DFT results

* 2H-WSSe in P63mc, sheet, 2 layers: r2SCAN+D3(BJ) (remark: doubtful) electron affinity (EA) 3.43 eV
* wurtzite InN (11-20) surface in P63mc, 10.6 Å thin film: DFT (PBEsol) ⟨dNN⟩ 2.112 Å, separation of the film's two opposite outermost atomic planes 8.917 Å, shortest interatomic distance d_min 2.057 Å
* AlB2N3 in I-4m2, point defect Ge_Al, 1 of 5 replaced: PBE+D3(BJ) (remark: doubtful: it includes the strain energy of another functional's geometry) substitution energy 5.13 eV
* zinc blende CdSe (1 1 0) surface in F-43m, 10.9 Å thin film: DFT-LDA surface energy per unit area 0.50 J m⁻²
* Bi2Te3 in R-3m, neutral point defect V_Bi, 35-atom host supercell, Te-rich regime: SevenNet-0+D3(BJ) (machine-learned potential) ΔEf 0.77 eV
* Na7Al3O8 in P-1, neutral point defect V_Na (site 4 of 7), supercell of 36 atoms: DFT (PBEsol) net spin magnetization integrated over the cell 1 μB, largest atomic spin magnetic moment 0.190 μB
* Ga4Sb3As in P-43m: DFT (PBEsol) electronic DOS in a window of about ±0.4 eV centered on the Fermi energy 0.037 states/eV per atom, formation energy referenced to the F-43m phases of GaSb and GaAs 19.47 meV/atom
* Ga2AlAs3 in Imm2, point defect Zn_Ga, 1 of 10 replaced: DFT (PBEsol) substitution energy 0.79 eV
* wurtzite-derived Zn3WN4: r2SCAN meta-GGA calculated bandgap 2.99 eV; vs measured: band gap 4.0 eV (powder, diffuse reflectance)
* ZrO2 (1 0 0) surface in P42/nmc, 10.9 Å thin film: HSE03 (remark: doubtful: the cells may differ in a second way, such as a distortion that only some of them made, so their differences needn't come from the stated change) calculated lowest direct band-gap energy E_dir 4.885 eV; vs measured: ZrO2 (tetragonal, P42/nmc): smallest direct gap 5.87 eV (film, nanostructure, 5 nm layers in Al2O3 nanolaminate, Al2O3 absorption subtracted, optical transmission and reflection)
* ScAgBr4 in P2/m, nanosheet, 1-layer: PBE+D3(BJ) ionization potential (IP) 5.95 eV
* VGeSi (1 1 0) surface in F222, 8.2 Å thin film: MACE-MPA-0 (machine-learned potential) surface energy per unit area 1.96 J m⁻²
* α-As2Te3 in C2/m: PBE+D3(BJ) (remark: doubtful: the gap is so narrow that the bands may be crossed or inverted) calculated bandgap 0.14 eV; vs measured: band gap 0.43 eV
* beta-GaAlO3 (0 0 1) surface, 5.6 Å thin film: DFT (PBE) ionization potential (IP) 7.05 eV
* TaVN2 (1 0 0) surface in Imm2, 5.7 Å thin film: r2SCAN+rVV10 electronic DOS in a window of about ±0.2 eV centered on the Fermi energy 0.735 states/eV per atom
* scheelite CaWO4 (0 0 1) surface, 8.6 Å thin film: DFT (PBE) electron affinity (EA) 3.67 eV
* rock-salt BaS in Fm-3m, neutral Li interstitial, 32-atom cell: revPBE calculated largest gap near EF 2.207 eV, calculated highest occupied to lowest unoccupied eigenvalue gap 0.000 eV; vs measured: undoped BaS (NaCl structure, Fm-3m): band gap 3.81 eV (2 K, indirect, X-Gamma)
* Al3In2GaSe6, nanosheet: DFT (PBE) (remark: doubtful: the cell and its end members may not have kept one structure) mixing energy relative to isostructural In5GaSe6 and Al5GaSe6 sheets -16.09 meV/atom
* CuCrS2 in R3m, neutral point defect Cu_Cr, 28-atom cell, μi = μi(pure element): DFT (PBEsol) ΔEf 1.34 eV
* LaCuCoGe2 (1 0 0) surface in I-4m2, 4.1 Å thin film: DFT (PBEsol) surface energy per unit area 1.31 J m⁻²
* Na2SiO3 in Cmc21: DFT (PBEsol) enthalpy of formation -2.41 eV atom⁻¹; vs measured: formation enthalpy -1528 kJ/mol (298.16 K, crystalline)
* GaAl4PAs4 in R3m, Se substituting for As (site 2 of 4), 1 in 16: DFT (PBEsol) (remark: doubtful: it includes the strain energy of another functional's geometry) substitution energy 0.31 eV
* Ta6CN2 in P312: PET-MAD-S 1.6 (machine-learned potential) modulus of rigidity (Hill average) 122.2 GPa, VRH Young's modulus 314.3 GPa, frequency of the highest optical mode at Γ in the computed cell 645.2 1/cm, formation energy referenced to the P-31m phases of Ta2N and Ta2C -20.77 meV/atom, VRH Poisson's ratio 0.286, longitudinal sound velocity vl (polycrystalline) 5.137 km s⁻¹
* Cs2AgBi in Cmcm: r2SCAN meta-GGA calculated bandgap 1.08 eV